orthorhombic ZnSb, uniaxial [100] strain of +2%, laterally clamped by DFT (PBEsol) (remark: without LO-TO splitting) → highest zone-center phonon 197 cm⁻¹; vs measured: unstrained ZnSb (orthorhombic, Pbca): highest zone-centre phonon = 195 cm⁻¹ (single crystal, infrared reflectivity)
wurtzite AlN, uniaxial strain ε = -1.5% along [11-20] by DFT (PBE) → volume 10.5 Å³ per atom; vs measured: unstrained AlN (P63mc): volume = 10.43 Å³/atom (diffraction)
Pb3Si3N8 [Pm] by MACE-MPA-0+D3(BJ) (machine-learned potential) → lowest optical phonon at the zone centre (negative if imaginary) 34.58 cm⁻¹
ordered Hg0.25Cd0.75S0.5Se0.5 [P3m1] by hybrid DFT (HSE06) → theoretical band gap 1.23 eV
CrZrCN [P4/mmm] by LAK (remark: doubtful: it includes the strain energy of another functional's geometry) → formation energy -0.73 eV per atom
barium iron titanium oxide BaFe2TiO6 [R3], uniaxial strain ε = +1% along [0001] by DFT (r2SCAN) → magnetic moment 0.00 μB per atom
ZrSiGe2 [P3m1] by DFT (PBE) → formation energy 0.31 eV per atom
Bi3SbSeSTe4, atomically thin sheet by PBE0@PBE → theoretical band gap 1.92 eV
ScB3N4 [P3m1] by DFT (LDA) → mean electronic relative permittivity 7.158, long-wavelength refractive index (mean over directions) 2.675
C3Si5 [Cmm2] by DFT (r2SCAN) → density 2.982 g/cm³, mean distance to the nearest neighbour 1.806 Å, lattice constant a 5.757 Å, lattice constant b 6.505 Å, lattice constant c 5.248 Å, mean distance from the C site to its 4 nearest neighbours 1.818 Å
europium lead sulfide EuPbS2 [R-3m], -4.5% isotropic strain within the (0001) plane by DFT (PBE) → lattice constant a 4.024 Å, lattice constant c 21.54 Å, density 6.980 g/cm³, mean distance to the nearest neighbour 2.911 Å, shortest distance from Eu to its first shell of neighbours 2.885 Å, longest distance from Eu to its first shell of neighbours 2.885 Å
In2GeSiO7 [Cm], +1% biaxial strain in the (001) plane by DFT (PBEsol) → lattice constant a 6.647 Å, lattice constant b 8.834 Å, lattice constant c 4.804 Å, density 5.336 g/cm³, mean distance to the nearest neighbour 1.763 Å, shortest distance from Si to its first shell of neighbours 1.615 Å
cubic PbTiO3 [Pm-3m] by DFT (r2SCAN) → Poisson's ratio (Hill average) 0.273, longitudinal speed of sound in a polycrystal 6.325 km/s, transverse speed of sound in a polycrystal 3.534 km/s, elastic Debye temperature 509.0 K; vs measured: PbTiO3 (perovskite, P4mm): Poisson's ratio = 0.2 (ceramic, approximate); PbTiO3 (P4mm): Debye temperature = 337 K (polycrystal, calorimetric, specific heat)
ordered InSe0.5S0.5, atomically thin sheet by DFT (PBEsol) → theoretical smallest direct gap 1.839 eV
ordered Mg0.5Cd0.5SnP2 [I-4], +3% isotropic strain within the (001) plane by DFT (PBE) → theoretical band gap 0.70 eV
GaBAsSb [R3m], at 5 GPa by DFT (LDA) → density of states within about 0.2 eV of the Fermi level 0.349 states/eV per atom, mean Fermi velocity 9.226 10⁵ m/s
ordered Ga0.5Al0.5Sb [P3m1], -4.5% isotropic strain within the (11-20) plane by DFT (LDA) → volume 26.6 Å³ per atom
ordered Ga0.4Al0.6P [I-4m2] by hybrid DFT (HSE06) → theoretical smallest direct gap 2.341 eV
ordered Sn0.5Ge0.5Se0.75Te0.25 [Pm], under +3.38% shear between [010] and [001] by rev-vdW-DF2 → theoretical band gap 0.55 eV
wurtzite MgO, +1.5% isotropic strain within the (11-20) plane by SCAN → volume 11.8 Å³ per atom; vs measured: unstrained MgO (Fm-3m): volume = 9.34 Å³/atom (diffraction)
cubic perovskite AgTaO3, (001) biaxial strain, ε∥ = -3%, ε⊥ = 0 by GW (G0W0 from PBE) → theoretical band gap 2.83 eV
intermetallic CoRuCu [I4mm] by MACE-MPA-0 (machine-learned potential) → volume 12.3 Å³ per atom
K2AgSbBr6 [Fm-3m] by HSE06@PBE → theoretical band gap 1.54 eV
Pb3SeTe2 [P-3m1] by DFT (PBEsol) → volume 31.7 Å³ per atom